First-principles data

Zr2MoAu [P4/mmm] | OFR2 | volume per atom 18.8 Å³/atom
lanthanum titanium bismuth oxide LaTiBiO6 [P312] | SCAN | volume per atom 14.3 Å³/atom
MgZrAuAg [F-43m] | DFT (r2SCAN) | volume per atom 18.7 Å³/atom
BiSb3S6 [Cm], under an applied pressure of 0.5 GPa | rVV10 | volume per atom 26.0 Å³/atom
La-Hg-Al compound LaHg3Al [I4mm], biaxial ε_∥ = -0.5%, (001) plane | hybrid DFT (HSE06) | volume per atom 24.1 Å³/atom
Ga4AlN5 [I-4m2] | DFT (r2SCAN) | volume per atom 11.2 Å³/atom
ordered Cd0.6Zn0.4Se0.2Te0.8 [I-4m2] | DFT (PBEsol) | volume per atom 30.3 Å³/atom
Y2PS [C2/m] | optB88-vdW | volume per atom 22.1 Å³/atom
BaRh2GeAs [I4mm], biaxial ε_∥ = +1.5%, (001) plane | DFT (r2SCAN) | volume per atom 21.9 Å³/atom
chalcopyrite AgAlS2, biaxial ε_∥ = +1.2%, (110) plane | DFT (PBEsol) | volume per atom 20.9 Å³/atom [experimental value: unstrained AgAlS2 (I-42d): volume 20.80 Å³/atom (diffraction)]
GaBr2I [P-1], at 8 GPa | r2SCAN+rVV10 | volume per atom 25.9 Å³/atom
ordered AlP0.75As0.25 [R3m], under an applied pressure of 4 GPa | PET-OMAD-S+D3(BJ) (machine-learned potential) | volume per atom 19.6 Å³/atom
Mg3Te2S [Cc], +1.5% biaxial strain in the (001) plane | DFT (PBEsol) | volume per atom 29.8 Å³/atom
W-Rh compound WRh3 [P6_3/mmc] | DFT (r2SCAN) | volume per atom 14.0 Å³/atom [experimental value: volume 14.00 Å³/atom (diffraction)]
lanthanum platinum aluminum germanide LaPtAl4Ge2 [R-3m] | DFT (PBEsol) | volume per atom 20.1 Å³/atom
Gd-Y-Ir-Ga compound GdY3Ir6Ga2 [R3m] | DFT (r2SCAN) | volume per atom 17.9 Å³/atom